DFT results

When barium orthotitanate in Fmm2 is calculated with HSE06, the V/N is 15.3 Å^3/atom. In experiments on Ba2TiO4 (P21/c), the volume is 17.61 Å³/atom (diffraction).
When Nb3Pd7Te2 in Immm is calculated with r2SCAN, the density ρ is 9.12 g/cm^3, the formation energy with respect to competing phases is 69 meV atom⁻¹, the energy of cohesion is 4.78 eV/atom and the density of states at the Fermi level is 0.49 per eV per atom.
When bismuth telluride in R-3m is calculated with r²SCAN+rVV10, the density ρ is 6.98 g/cm^3, the formation energy with respect to competing phases is 28 meV atom⁻¹ and the energy of cohesion is 2.76 eV/atom. In experiments on it, the density is 7.73 g/cm³ (tetradymite) and the cohesive energy is 2.34 eV per atom (heats of formation).
When orthorhombic InS in Pnnm is calculated with PBEsol, the V/N is 23.1 Å^3/atom. In experiments on it, the volume is 23.29 Å³/atom (diffraction).
We ran r²SCAN+rVV10 on W3Mo2O15 in Pnma and found that its V/N is 13.0 Å^3/atom.
We ran r2SCAN on the (105) surface of CaCu2Ga2 in I4/mmm and found that its E_surf is 1.02 J m⁻².
When BaLa8 in P-3 is calculated with r²SCAN+rVV10, the V/N is 39.9 Å^3/atom.
We ran r2SCAN on LiCo3GeO8 in R-3m and found that its V/N is 10.1 Å^3/atom.
We ran r2SCAN on TaPd6Al in P63/mmc and found that its E_f is -0.57 eV/atom.
We ran HSE06+D3 on LiCu2SbS4 in I-4 and found that its computed minimum direct band gap is 1.53 eV, its computed band gap with SOC is 1.53 eV, its density ρ is 4.17 g/cm^3 and its formation energy with respect to competing phases is 6 meV atom⁻¹.
We ran r2SCAN on Li3Pd2H3 in I4/mmm and found that its E_f is -0.43 eV/atom.
We ran HSE06 on Y10Th5H4O20F6 in C2/m and found that its E_f is -3.58 eV/atom.
When Li7CaCo10Al12 in Amm2 is calculated with r2SCAN, the V/N is 14.6 Å^3/atom.
When PtIn2 in Fm-3m is calculated with r2SCAN, the bulk modulus is 108 GPa.
We ran r2SCAN on MoAl2 in P6222 and found that its density ρ is 5.46 g/cm^3, its formation energy with respect to competing phases is 186 meV atom⁻¹, its energy of cohesion is 4.44 eV/atom and its density of states at the Fermi level is 0.64 per eV per atom.
We ran HSE06 on Mg6SbPN2 in Fm-3m and found that its HSE06 hole complexity factor is 1.8, its smallest principal hole effective mass (HSE06) is 0.49 m_e, its largest eigenvalue of the HSE06 hole effective mass tensor is 0.49 m_e, its smallest HSE06-calculated vertical energy distance from the hole band to the next band near the VB edge is 0.00 eV, its assured hole Fermi surface complexity factor (HSE06) is 1.8 and its assured hole density-of-states effective mass (HSE06) is 0.72 m_e.
We ran r2SCAN on Mg4TiPd5(100) in Cmmm and found that its E_vac − E_F is 4.20 eV.
When BeZnSi2As4 in P2221 is calculated with r2SCAN, the V/N is 20.2 Å^3/atom.
We ran HSE06 on InHf9TaO21 in P-1 and found that its computed minimum direct band gap is 2.10 eV.
When GeSbO3(AsO4) in P-1 is calculated with r²SCAN+rVV10, the net magnetic moment μ is 0.00 Bohr magnetons per atom.
We ran r2SCAN on Ba3Si2Po6 in R-3c and found that its V/N is 42.1 Å^3/atom.
We ran PBEsol on Ni6SnTe2 in I4mm and found that its bulk modulus is 131 GPa.
When LuAg4Sc3S8 in P3m1 is calculated with HSE06, the computed energy band gap is 2.63 eV.
When the point defect P(S) in La3CuSiS7 in P63 is calculated with r²SCAN, against HSE06's band edges, the acceptor CTL w.r.t. VBM is 0.87 eV and the depth of the defect's deepest level from the nearer band edge is 0.87 eV.
We ran r2SCAN on Co2GeAs5 in C2/m and found that its V/N is 17.3 Å^3/atom.
When magnesium germanium arsenide(102) in I-42d is calculated with r2SCAN, the E_surf is 0.69 J m⁻².
We ran r2SCAN on InGaP2 in P-42c and found that its ionisation energy of a hydrogen-like donor is 10.0 meV, its donor Bohr radius is 58.6 angstrom and its ε_static (point-charge screening) is 12.2.
We ran r2SCAN on calcium zirconate(0001) in R-3 (slab: large) and found that its F adsorption energy with the functional used in this calculation is 1.24 eV.
We ran r2SCAN on KNaTlGaF6(112) in P42/mmc and found that its VBM depth below vacuum is 7.12 eV.
When the (10-1) surface of Mn6Ge in P21/m is calculated with RPBE (remark: relaxed again to an a axis 8% shorter than its try's), the adsorption energy of atomic hydrogen at the GGA-RPBE level is -0.38 eV, the adsorption energy of atomic nitrogen at the GGA-RPBE level is -1.29 eV and the DFT-RPBE ΔΔE_ads(H − N) is 0.91 eV.
We ran r2SCAN on a (101) slab of tetrarooseveltite (bismuth arsenate) and found that its E_surf is 0.56 J m⁻².
When Li2Bi2TeSe3 in R-3m is calculated with r²SCAN+rVV10 (remark: with spin-orbit coupling), the formation energy with respect to competing phases is 44 meV atom⁻¹.